Q: What does PBEsol give for a neutral C vacancy (5-fold site) in rhombohedral tetraaluminium tricarbide (biaxial ε∥ = +1.5% on (0001), 49 atoms/cell)?
A: The calculated widest gap near the Fermi level is 1.252 eV and the calculated gap between filled and empty levels is 0.000 eV.
Experiment gives undoped Al4C3 (R-3m) a band gap of 2.3 eV (single crystal, optical absorption).

Q: What does PBE0 give for potassium platinum carbide (K2PtC2) (P-3m1)?
A: The calculated widest gap near the Fermi level is 2.423 eV and the calculated gap between filled and empty levels is 2.423 eV.

Q: What does PBEsol give for Al substituting for Zn (next to 1 Se and 3 Te) in Zn2SeTe (P3m1) (25% Al)?
A: The calculated widest gap near the Fermi level is 0.310 eV and the calculated gap between filled and empty levels is 0.000 eV.
Measurements on undoped ZnSe0.5Te0.5 (alloy, F-43m) find a band gap of 2.12 eV.

Q: What does mBJ give for neutral interstitial Ti in ordered Hf0.25Zr0.5Ti0.25O2 (I-4) (24-site supercell)?
A: The calculated widest gap near the Fermi level is 2.719 eV and the calculated gap between filled and empty levels is 0.431 eV.